Simulation summary

- GeO<sub>4</sub>Si in P6<sub>3</sub>mc, pressurized to 5 GPa: PBEsol V/N 18.7 Å³ per atom
- Hf3ZrN4 in Cmmm, +1.5% uniaxial strain along [001]: PET-OMat-S (machine-learned potential) V/N 11.8 Å³ per atom
- TaW<sub>2</sub> in P-3m1: EAM (force field) V/N 16.5 Å³ per atom
- MgSe<sub>2</sub>Zn in R3m, pressurized to 4.5 GPa: PBEsol V/N 22.6 Å³ per atom
- BaHf<sub>2</sub>O<sub>6</sub>Sr in P4/mmm: PBEsol V/N 14.1 Å³ per atom
- Nb<sub>2</sub>O<sub>8</sub>TaV in Cmm2: PBEsol (remark: not the ground state) V/N 11.3 Å³ per atom
- CHfNZr in P3m1, -1.2% strain applied along the [1-100] axis: optB88-vdW V/N 12.2 Å³ per atom
- anti-CdCl2-type Cs2O in R-3m, -2.4% biaxial strain in the (0001) plane: MACE-MPA-0 (machine-learned potential) (remark: doubtful: it relaxed to a cell whose proportions differ from the given one's by over 8%) V/N 41.5 Å³ per atom; vs measured: unstrained Cs2O (R-3m): volume 33.10 Å³/atom (diffraction)
- CuZn2GaS4 in I-42m: PBEsol V/N 18.8 Å³ per atom; vs measured: volume 19.03 Å³/atom (299 K, diffraction)
- L10 CoNi in P4/mmm: PBEsol V/N 10.4 Å³ per atom
- H<sub>2</sub>HfO<sub>6</sub>Te in R-3: MACE-MPA-0 (machine-learned potential) V/N 9.4 Å³ per atom
- Zn4GeSiO8 in I-4, +1% uniaxial strain along [110]: MACE-MPA-0+D3(BJ) (machine-learned potential) V/N 12.0 Å³ per atom
- AlLa<sub>2</sub>O<sub>6</sub>Sc in I4/m, -1% strain applied along the [100] axis: MACE-MPA-0 (machine-learned potential) V/N 12.2 Å³ per atom
- FeMnV<sub>2</sub> in P4/mmm: PET-OMat-S (machine-learned potential) V/N 11.8 Å³ per atom
- AuInSe<sub>2</sub> in I4/mcm: r2SCAN V/N 23.5 Å³ per atom
- calcite-type InBO3 in R-3c: PET-OMat-S (machine-learned potential) V/N 10.9 Å³ per atom; vs measured: volume 10.36 Å³/atom (296 K, diffraction)
- Pb2SnSe3 in Immm: PBEsol V/N 27.7 Å³ per atom
- Co<sub>2</sub>FeMn in P4mm: SevenNet-0 (machine-learned potential) V/N 10.4 Å³ per atom
- VMnCoGa in P-43m: PBE V/N 11.9 Å³ per atom
- α-quartz GeO<sub>2</sub>, -0.75% strain applied along the [1-100] axis: PBEsol V/N 13.6 Å³ per atom; vs measured: unstrained GeO2 (P3121): volume 13.54 Å³/atom (298 K, diffraction)
- delta-TiH2 in Fm-3m: LDA V/N 6.8 Å³ per atom; vs measured: volume 7.25 Å³/atom (diffraction)
- CoFe<sub>2</sub>Ni in Cm, pressurized to 5 GPa: SevenNet-0 (machine-learned potential) V/N 10.6 Å³ per atom
- HgS in P6<sub>3</sub>/mmc: PBE+D3(BJ) V/N 21.2 Å³ per atom; vs measured: HgS (F-43m): volume 25.05 Å³/atom (diffraction)
- NiPt<sub>7</sub> in P2/m, -2% biaxial strain parallel to (001): MEAM (force field) V/N 14.4 Å³ per atom
- AsNb<sub>2</sub>P<sub>3</sub>Ta<sub>2</sub> in C2: PET-MAD-S 1.6 (machine-learned potential) V/N 16.3 Å³ per atom
- CS<sub>2</sub>Ta<sub>3</sub> in Amm2: MACE-MPA-0 (machine-learned potential) (remark: doubtful: it relaxed to a cell whose proportions differ from the given one's by over 8%) V/N 15.4 Å³ per atom
- PbPt<sub>2</sub>S<sub>2</sub>Te in P-4m2, +0.8% biaxial strain parallel to (100): PET-OMAD-S (machine-learned potential) V/N 24.2 Å³ per atom
- FePtNi6 in P4/mmm: PBEsol V/N 11.1 Å³ per atom
- La<sub>3</sub>NbO<sub>14</sub>TaY<sub>3</sub> in P1: PBEsol V/N 13.7 Å³ per atom
- GaO<sub>6</sub>SbSr<sub>2</sub> in Fm-3m, +1% biaxial strain parallel to (110): PBEsol V/N 12.4 Å³ per atom
- Co<sub>2</sub>Ga<sub>3</sub>LiO<sub>8</sub> in Pmna: PBE+U V/N 9.7 Å³ per atom
- CaO<sub>6</sub>Sn<sub>2</sub>Sr in Fm-3m: PBEsol V/N 13.2 Å³ per atom